crystal	symmetry	case	measured	method	remark	result
IrAgO3	Fd-3m, no. 227	-	-	MACE-MPA-0 (machine-learned potential)	-	aggregate compressional wave velocity VP 4.518 km s⁻¹; shear sound speed (polycrystalline) 2.367 km s⁻¹; Debye temperature from elastic wave velocities 335.0 K
ZrSi2O6	C222, no. 21	-2% uniaxial strain along [010]	-	PET-OMat-S (machine-learned potential)	-	total energy per atom referenced to zero strain 1.482 meV atom⁻¹; σ_uniaxial (tensile > 0) -1.317 GPa
Mg4PbSiO8	F-43m	-	-	PBE	-	⟨ε∞⟩ 3.906; long-wavelength refractive index n∞ averaged over polarisation directions 1.976; double refraction (ne − no) 0.000
ordered Cd0.5Hg0.5Se0.5Te0.5	P3m1, no. 156	-	-	Stillinger-Weber (force field)	-	cell volume per atom 30.8 A^3/atom
anti-Ruddlesden-Popper Sr4Sb2O	-	-	-	PBEsol	doubtful	⟨ε∞⟩ 9.672; long-wavelength refractive index n∞ averaged over polarisation directions 3.110
Hf2N2S	P63/mmc	-	-	revPBE	-	softest optical mode frequency at q = 0 (negative if unstable) 44.86 cm-1
wurtzite AlSb	P63mc, no. 186	started as Cmc21	AlSb (F-43m): formation enthalpy -12.034 kcal/mol (298 K)	WC	-	formation energy per atom -0.13 eV per atom
ordered Mg0.75Zn0.25O	Pm-3m, no. 221	+1% uniaxial strain along [110]	-	PBE	-	static dielectric constant ε0 14.2
MnFe3Pt2Pd2	Pmmm, no. 47	+2.4% uniaxial strain along [100], other dimensions held	-	PBEsol	-	average nearest-neighbor distance 2.643 angstrom; d_min(Mn–first shell) 2.611 angstrom; longest Mn bond length in the first coordination shell 2.692 angstrom
Pb7GeO8	Cm	+1% biaxial strain in the (001) plane	-	rev-vdW-DF2	-	cell length a 5.146 angstrom; lattice parameter b 4.981 angstrom; cell length c 23.41 angstrom; calculated density 9.136 g/cm3; average nearest-neighbor distance 2.186 angstrom; d_min(Ge–first shell) 1.885 angstrom
ordered SnS1.25Se0.75	P3m1, no. 156	-	-	optB88-vdW	-	DOS within ~0.4 eV of EF 0.394 states/eV per atom
cubic ZnS	-	-1.5% biaxial strain in the (001) plane	unstrained ZnS (F-43m): volume 19.09 Å³/atom (diffraction)	PBE	-	cell volume per atom 20.0 A^3/atom
Tl4O3	-	two-dimensional structure, -1% biaxial strain in its plane	-	PBEsol	-	E_vac − E_CBM 3.58 eV
LiCoPO4	R-3, no. 148	-	LiCoPO4 (Pnma): ordered moment 3.54 μB (for Co, at a low temperature, by neutron diffraction, on a single crystal)	revPBE	-	largest local magnetic moment (spin contribution) 2.354 μ_B
Li2Mg	Fd-3m, no. 227	-	-	LDA	-	cell volume per atom 18.6 A^3/atom
Ni3Au2Cd3	Pmmm, no. 47	+1.6% biaxial strain in the (001) plane	-	PBE	-	cell volume per atom 16.2 A^3/atom